Computed values

PBEsol run on PrNiGe2 (Cmcm, No. 63) finished: volume = 17.9 Å³ per atom
r²SCAN+D3(BJ) run on BaSn2O3 (C2/c), As substituting for O (site 2 of 2), 1 in 18 finished: computed widest gap near the Fermi level = 0.726 eV, computed gap between filled and empty levels = 0.099 eV
HSE12 run on Mo2Ga2C (P63/mmc, No. 194) finished: density of states within about 0.4 eV of the Fermi level = 0.282 states/eV per atom
r2SCAN run on ordered PbS0.75Te0.25 (Amm2, No. 38), point defect v_{Pb}^0 (site 1 of 3), 32-atom cell, from the pure elements finished: formation energy = 2.42 eV
r2SCAN run on Sc2IrCo (Fm-3m, No. 225) finished: magnetic moment = 0.10 μB per atom
HISS+SOC run on FrSnAs (P63mc), (10-10) surface, 14.6 Å film finished: computed band gap = 0.00 eV
PBEsol+D3 run on MgCu2GeSe4(100) surface (I-42m, No. 121), 11.4 Å film finished: electron affinity = 4.85 eV
HISS+SOC run on ordered In0.6Ga0.4P0.4Sb0.6(11-20) surface (R3m, No. 160), 6.5 Å film finished: electron affinity = 4.43 eV
PBEsol run on ordered PbCdS1.5Te0.5(010) surface (Cm, No. 8), 4.1 Å film (remark: doubtful: the cells may differ in a second way, such as a distortion that only some of them made, so their differences needn't come from the stated change) finished: surface energy = 0.23 J/m²
r2SCAN run on ordered Mg0.25Cd0.5Zn0.25S(11-20) surface (R3m, No. 160), 4.0 Å film finished: electron affinity = 3.62 eV
HISS run on YTaN2O (Pmc21, No. 26) finished: computed smallest direct gap = 3.263 eV, hole mass (harmonic mean over directions) = 1.258 m_e; vs observed: YTaN2O (alloy, Pnma): band gap 2.1 eV (diffuse reflectance)
LDA run on Ca3Ag2(100) surface (P4/mbm, No. 127), 12.0 Å film finished: density of states within about 0.2 eV of the Fermi level = 0.654 states/eV per atom